Calculations on gallium lanthanum yttrium oxide (Ga2LaYO6) (R32) with MACE-MPA-0 (machine-learned potential) yield a formation energy from the elements of -2.81 eV atom⁻¹.
With DFT (PBEsol), we obtain for the (100) surface of ScNbSi2 (Pmn21) (7.3 Å film) a mean nearest-neighbor separation of 2.502 Å, an extent of the slab's atomic coordinates along the surface normal of 5.763 Å and a min. internuclear distance of 2.375 Å.
With DFT (PBE), we obtain for LaY (R3m) a volume per atom of 34.8 Å³ per atom.
As measured, CdSe (P63mc) has a band gap of 1.75 eV (n-type). Calculations on the wurtzite CdSe (11-20) surface (thickness t = 4.3 Å) with DFT (PBEsol) yield a calculated minimum vertical band gap of 2.150 eV.
With DFT-LDA, we obtain for a Ti(Al)[0] center (site 3 of 3) in Ti-Ta-Al compound TiTaAl6 (Cmmm) (biaxial ε∥ = +1.5% on (001) ≡ {110}_tet, 32 atoms/cell) a mean outward displacement of first-shell atoms from the defect site of 0.004 Å and a largest displacement of a host atom of 0.052 Å.
Calculations on a slab model of the (0001) surface of magnesium tin oxide (MgSnO3) (ca. 10 Å thick) with DFT (PBE) yield a unit-cell edge length a of 5.330 Å, a mean nearest-neighbor separation of 2.010 Å and a distance between the outermost atomic planes of 7.636 Å.
With DFT (PBEsol), we obtain for a V(Ti)[0] center in Ti-Mo-Al compound Ti2MoAl (Fm-3m) (32-atom host supercell, chemical potentials taken from the elemental phases) an E_form of 3.09 eV.
With DFT (PBEsol), we obtain for a slab model of the (111) surface of cobalt silicide (CoSi2) (≈9 Å thick, Si → Fe substitution at the outermost Si sites) a mean nearest-neighbor separation of 2.272 Å and a distance from a substituted site to the nearest host atom in the film of 2.284 Å.
Calculations on a neutral In-on-Sc antisite (site 3 of 3) in Sc5InN6 (P2/m) (24-atom cell, from the pure elements) with DFT (PBEsol) (remark: doubtful: it includes the strain energy of another functional's geometry) yield an E_form of 4.52 eV.
With DFT (r2SCAN), we obtain for a Ta(Hf)[0] center in hafnium tantalum carbide (Hf2Ta3C5) (C2/m) (30-atom host supercell, chemical potentials taken from the elemental phases) (remark: doubtful: it includes the strain energy of another functional's geometry) an E_form of 0.90 eV.
With BLYP, we obtain for the Ga3As2Sb (010) surface (Cc) (thickness t = 7.1 Å) an E_vac − E_VBM of 4.39 eV.
As measured, MoN (phase not stated) has a work function of 5.33 eV (capacitor top electrode material). Calculations on the WC-type MoN (11-20) surface (P-6m2) (thickness t = 12.8 Å) with DFT (r2SCAN) yield a work function Φ of 4.33 eV.
With PBE+D3(BJ), we obtain for BiSbTe3 (C2/m) a volume per atom of 32.4 Å³ per atom.
Calculations on Zr3Te2S (R32) with hybrid DFT (HSE06) yield a calculated band-gap energy of 0.00 eV.
With DFT-LDA, we obtain for Ga8P7N (Fm-3m) (remark: doubtful: it includes the strain energy of another functional's geometry) a GaN–GaP mixing energy (Fm-3m endmembers as reference) of 93.77 meV per atom.
Calculations on a Nb(Mo) center in Ta-W-Mo compound TaWMo2 (Fm-3m) (1/16 substitution) with DFT-LDA yield an electronic density of states near the Fermi level (within about 0.4 eV) of 0.489 states/eV per atom.
Measurements on undoped Al2SiO5 (Pnma) find a band gap of 9.1 eV (single crystal, XPS valence edge plus core-level electron energy loss onset). With DFT (r2SCAN), we obtain for a Si(Al)[0] center (6-fold site) in sillimanite (Al2SiO5) (32-atom supercell) a calculated widest gap in the density of states around EF of 5.598 eV and a calculated HOMO-LUMO gap of 0.000 eV.
Calculations on a neutral Zr vacancy in ZnZrO3 (R3c) (40-atom cell) with DFT (PBEsol) yield a total spin moment per cell of 3.996 μB and a highest spin moment of any atom of 0.311 μB.
With DFT (r2SCAN), we obtain for TiPtSe2Te2 (P-3m1) an electronic density of states near the Fermi level (within about 0.4 eV) of 0.470 states/eV per atom, a degree of spin polarisation around EF of 38.96 % and a highest spin moment of any atom of 0.317 μB.
With r2SCAN+rVV10, we obtain for a sheet of 2H-WSSe (P63mc) (1 layer) a cleavage energy of 0.38 J/m².
With DFT (PBE), we obtain for a V(Be)[0] center in Be-Ta compound BeTa2 (I4/mcm) (24-atom supercell) an electronic density of states near the Fermi level (within about 0.4 eV) of 0.785 states/eV per atom.
Calculations on a neutral O vacancy (site 2 of 2) in Sr2CrO4Cl (Pbcm) (32-atom cell) with r2SCAN+rVV10 yield a calculated widest gap in the density of states around EF of 1.345 eV and a calculated HOMO-LUMO gap of 0.187 eV.
Calculations on a V(O)[0] center (site 2 of 2) in magnesium zinc oxide (Mg2ZnO3) (Immm) (+1.5% biaxial strain in the (001) plane (cubic {110}), 30-atom supercell) with hybrid DFT (HSE06) yield a calculated widest gap in the density of states around EF of 3.547 eV and a calculated HOMO-LUMO gap of 3.547 eV.
With DFT (PBE), we obtain for a P(Si) center in Si4Ge3C (P-43m) (1/16 substitution) a substitution energy E_sub of 0.13 eV.